DFT results

Task: estimate the SevenNet-l3i5 (machine-learned potential) result for Ti2Cr (space group #63) (-1% biaxial strain in the (001) plane).
Answer: volume 14.8 Å³ per atom

Q: What does DFT (r2SCAN) give for Hf2VPd2 (space group I4/mmm)?
A: The volume is 17.6 Å³ per atom.

Task: estimate the r2SCAN+SOC result for Lu2InSn3O6 (space group C2/m).
Answer: volume 16.3 Å³ per atom

Q: What does DFT (PBEsol) give for MgSeO4 (space group #63)?
A: The volume is 12.2 Å³ per atom.

Q: What does PET-OMat-S (machine-learned potential) give for Cu2ZnPbS2Se2 (space group #42)?
A: The volume is 22.8 Å³ per atom.

Task: estimate the DFT (r2SCAN) result for alpha-cristobalite SiO2 (space group #92) (+2% biaxial strain in the (100) plane).
Answer: volume 15.0 Å³ per atom
Experiment gives unstrained SiO2 (P41212) a volume of 14.27 Å³/atom (296 K, diffraction).

Q: What does DFT (PBEsol) give for TaMoAs2 (space group Imm2) (+2% biaxial strain in the (100) plane)?
A: The volume is 16.8 Å³ per atom.

Q: What does DFT (r2SCAN) give for SiC (space group #44)?
A: The volume is 10.9 Å³ per atom.
Experiment gives SiC (R3m) a volume of 10.36 Å³/atom (diffraction).

Q: What does DFT (r2SCAN) give for Mg2Zn3O5 (space group I-4m2)?
A: The volume is 11.8 Å³ per atom.

Q: What does DFT (PBEsol) give for CdGaAlSTe3 (space group P1)?
A: The volume is 29.3 Å³ per atom.

Task: estimate the SOGGA result for SnSi6C (space group Pm) (-1.5% biaxial strain in the (100) plane).
Answer: volume 17.7 Å³ per atom

Task: estimate the DFT (PBEsol) result for Rb2PoCl6 (space group #87).
Answer: volume 31.0 Å³ per atom

Q: What does DFT (r2SCAN) give for IrPtSn4 (space group #123)?
A: The volume is 22.0 Å³ per atom.

Q: What does r2SCAN+SOC give for Rh2PtSn (space group #123)?
A: The volume is 15.5 Å³ per atom.

Q: What does MACE-MPA-0 (machine-learned potential) give for Ta2Ag (space group #129)?
A: The volume is 18.0 Å³ per atom.

Q: What does DFT (r2SCAN) give for Li2LuAlO4 (space group #121)?
A: The volume is 10.0 Å³ per atom.